First-principles data

antifluorite lithium sulfide | DFT-r2SCAN | V/N: 15.3 Å3/atom [observed: volume = 15.62 Å³/atom (diffraction)]
orthorhombic Cs₃Fe₄Co₂As₆ (cesium iron cobalt arsenide) (space group Immm) | DFT-r2SCAN | magnetic moment per atom: 0.00 μ_B/atom
monoclinic HgGeS (space group P2₁/m) | r²SCAN+rVV10 | V/N: 24.2 Å3/atom
orthorhombic ordered ZnAs₀.₅P₀.₅ (space group Pca2₁), temperature: 600, bands: hse06, carriers: electrons, doping: 19 | strained cells' stresses (r²SCAN) | longitudinal modulus used as AMSET input: 145 GPa
tetragonal MgBe₄Se₅ (magnesium beryllium selenide) (space group I-4), temperature: 300 | Boltzmann equation in r²SCAN+rVV10 | direction-averaged lattice contribution to the thermal conductivity at 300 K from Boltzmann transport theory at the r2SCAN level: 28.64 W/(m·K) | lowest directional κ_L at 300 K (r2SCAN+vdW): 28.1 W/(m·K) | κ_L anisotropy (max/min) at 300 K from the r²SCAN phonon BTE: 1.03 | r2SCAN BTE mode-averaged phonon linewidth normalized by frequency at 300 K: 0.48 % | proportion of κ_L due to wave-like phonon tunnelling at 300 K (Boltzmann equation, r2SCAN): 0.47 %
orthorhombic MgInAlS₄ (magnesium indium aluminum sulfide) (space group Imma) | r²SCAN+rVV10 | shear modulus of elasticity: 40 GPa | modulus of elasticity in tension: 104 GPa
tetragonal Ta₄ReC₄ (tantalum rhenium carbide) (space group I4/m) | DFT-r2SCAN | magnetic moment per atom: 0.00 μ_B/atom
orthorhombic PtVO₄ (platinum vanadium oxide) (space group Pmc2₁) | r²SCAN+U | compression modulus: 139 GPa
Cd4Se3S (space group P-43m) | DFT-r2SCAN | formation energy from the elements: -0.77 eV per atom
TlBaLaSi3O9 (space group Cc), (100) surface | DFT-r2SCAN (remark: may be polar) | surface energy σ: 0.96 J m⁻²
hexagonal MgTaN₂ (magnesium tantalum nitride) (space group P6₃/mmc) | DFT-r2SCAN | spectral width of the transparent region above the lowest plasmon frequency: 1.35 eV | photon-energy span of the hyperbolic band: 0.12 eV | chroma in the L*a*b* color space: 5 | lightness L*: 58 | redness (a*): -4 | b*: -3
orthorhombic intermetallic Cs₂PbSnBi₂ (space group Pnma) | DFT-HSE06 | theoretical bandgap energy: 1.14 eV
KMoOCl2F3 (space group P-1) | rev-vdW-DF2 | magnetic moment per atom: 0.00 μ_B/atom
monoclinic KNa₂Pb₃Mg₃In₃Se₁₂(010) (space group P2/m) | DFT-r2SCAN | surface energy σ: 0.42 J m⁻²
trigonal TmAgSe₂ (thulium silver selenide) (space group P-3m1), carriers: holes | PBEsol, with HSE06's band energies | hole mobility along the highest-mobility axis (full matrix elements): 57 cm²/Vs | μ_p in the basal plane of a uniaxial (tetragonal, trigonal or hexagonal) crystal: 57 cm²/Vs | hole mobility parallel to the c axis of a uniaxial crystal: 38 cm²/Vs | p-type weighted mobility μ_p(m_d*/m_0)^(3/2): 34 cm²/Vs | hole momentum relaxation time: 13 fs | abs(S) at n_h = 10¹⁸ cm⁻³ (same model): 450 uV/K
tetragonal CsAgSe (cesium silver selenide) (space group P4/nmm) | DFT-HSE06 | theoretical bandgap energy: 1.68 eV
Mn3Al6C2 (space group C2) | DFT-r2SCAN | magnetic moment per atom: 0.00 μ_B/atom
monoclinic Na₂LaAg(BO₃)₂ (space group P2₁/c), temperature: 300 | DFT-HSE06 | largest principal value of the lattice thermal conductivity tensor at 300 K (HSE06, phonon BTE): 0.94 W/(m·K) | average isotopically pure lattice thermal conductivity at 300 K (BTE, HSE06): 0.87 W/(m·K) | 4ph share of the total scattering rate of heat-carrying phonons at 300 K (HSE06 phonon BTE): 23.1 % | phonon MFP at 50% of cumulative κ_L at 300 K from the HSE06 Boltzmann transport equation: 5.6 nm | BTE-calculated a-axis lattice thermal conductivity κ_L at T = 300 K at the HSE06 level: 0.88 W/(m·K) | phononic thermal conductivity κ_ph parallel to the crystallographic b axis at 300 K from the BTE at the HSE06 level: 0.92 W/(m·K)
orthorhombic RbNaMgBr₂Cl₂ (space group Pmc2₁) | DFT-r2SCAN | compression modulus: 24 GPa
TaPo2Te3 (space group Cmcm), (021) surface | r²SCAN+rVV10 (remark: perhaps lowered by a distortion) | surface energy σ: 0.22 J m⁻²
orthorhombic Y₂Pt₂O₇ (yttrium platinum oxide) (space group Imma) | DFT-HSE06 | formation energy from the elements: -2.03 eV per atom
orthorhombic BeSiB₂O₆ (space group Fdd2), temperature: 300, grain: 20 | DFT-r2SCAN | maximum directional lattice thermal conductivity at 300 K from the Boltzmann transport equation with r2SCAN: 48.35 W/(m·K) | isotopically pure average lattice thermal conductivity at 300 K (r2SCAN, BTE): 45.36 W/(m·K) | relative weight of four-phonon processes in the scattering of heat-conducting phonons at 300 K (r2SCAN Boltzmann transport): 2.5 % | cutoff MFP giving half of the total lattice thermal conductivity at 300 K by the BTE with the r2SCAN meta-GGA: 98.1 nm | κ_lat along the a axis at 300 K from the phonon Boltzmann equation in r2SCAN: 41.52 W/(m·K) | κ_L along b at 300 K (r2SCAN, phonon BTE): 48.35 W/(m·K)
Ag6Sn7Ge3P12 (space group R3) | DFT-r2SCAN | formation energy from the elements: -0.05 eV per atom
monoclinic intermetallic Pd₂Au₃ (space group C2/m) | DFT-r2SCAN | compression modulus: 166 GPa